Simulation summary

Q: What does MACE-MPA-0 (machine-learned potential) give for Ta₂V₃CN₄ in P3m1?
A: The G_VRH is 87.23 GPa, the Hill-averaged Young's modulus is 236.1 GPa, the C11 is 458.6 GPa, the C12 is 200.9 GPa, the C13 is 147.7 GPa and the C33 is 507.0 GPa.

Task: estimate the GGA-PBEsol result for tungstic oxide (WO₃) in Pm3̄m.
Answer: G_VRH 130.7 GPa, Hill-averaged Young's modulus 333.2 GPa, C11 648.6 GPa, C12 45.90 GPa and C44 68.80 GPa

Q: What does vdW-DF-cx give for elpasolite Rb₂NaYF₆ in Fm3̄m?
A: The G_VRH is 22.27 GPa, the Hill-averaged Young's modulus is 55.47 GPa, the C11 is 77.22 GPa, the C12 is 15.86 GPa and the C44 is 17.93 GPa.

Task: estimate the DFT-LDA result for arsenic(III) iodide (AsI₃) in P3̄1m.
Answer: G_VRH 6.50 GPa, Hill-averaged Young's modulus 16.85 GPa, C11 38.66 GPa, C12 10.07 GPa and C13 3.80 GPa

Q: What does GGA-PBE give for magnesium metasilicate (MgSiO₃) in R32?
A: The G_VRH is 121.2 GPa, the Hill-averaged Young's modulus is 303.1 GPa, the C11 is 358.1 GPa, the C12 is 144.1 GPa and the C13 is 95.66 GPa.
When MgSiO3 (perovskite) is measured, the shear modulus is 177 GPa (single crystal, aggregate average, Brillouin spectroscopy). When MgSiO3 (phase not stated) is measured, the Young's modulus is 90 GPa (ceramic).

Task: estimate the PET-OMat-S (machine-learned potential) result for In₂GaN₃ in Pm.
Answer: G_VRH 67.74 GPa and Hill-averaged Young's modulus 173.4 GPa

Q: What does PET-MAD-S 1.6 (machine-learned potential) give for LaPtAl₃ in I4mm?
A: The G_VRH is 37.61 GPa, the Hill-averaged Young's modulus is 97.55 GPa, the C11 is 131.5 GPa, the C12 is 37.21 GPa, the C13 is 64.39 GPa and the C33 is 129.4 GPa.

Task: estimate the GFN1-xTB (tight binding) result for Ga₅AlN₆ in R3.
Answer: G_VRH 52.00 GPa, Hill-averaged Young's modulus 132.5 GPa, C11 174.4 GPa, C12 64.80 GPa, C13 50.40 GPa and C33 199.2 GPa

Task: estimate the GGA-PBE result for ordered SnS₀.₅Se₀.₅ in R3̄m.
Answer: G_VRH 29.63 GPa, Hill-averaged Young's modulus 74.44 GPa, C11 88.39 GPa, C12 26.62 GPa, C13 38.13 GPa and C33 75.67 GPa

Q: What does vdW-DF-cx give for ordered Sn₀.₂₅Si₀.₇₅ in P4̄m2?
A: The G_VRH is 44.22 GPa, the Hill-averaged Young's modulus is 109.8 GPa, the C11 is 139.9 GPa, the C12 is 25.12 GPa and the C13 is 47.97 GPa.

Q: What does GGA-PBE give for wurtzite InN in P63mc?
A: The G_VRH is 53.54 GPa, the Hill-averaged Young's modulus is 140.4 GPa, the C11 is 202.7 GPa, the C12 is 95.57 GPa, the C13 is 77.52 GPa and the C33 is 210.9 GPa.
Experiment gives InN (P63mc) a C12 of 104 GPa (wurtzite, 300 K). Experiment gives InN (P63mc) a C11 of 225 GPa (film, grazing-incidence inelastic x-ray scattering), a C13 of 108 GPa (film, grazing-incidence inelastic x-ray scattering) and a C33 of 265 GPa (film, grazing-incidence inelastic x-ray scattering).

Task: estimate the PET-OMat-S (machine-learned potential) result for Bi₂FeAlO₆ in R3 (remark: not the ground state).
Answer: G_VRH 55.71 GPa, Hill-averaged Young's modulus 144.0 GPa, C11 243.8 GPa, C12 115.6 GPa, C13 47.10 GPa and C33 172.4 GPa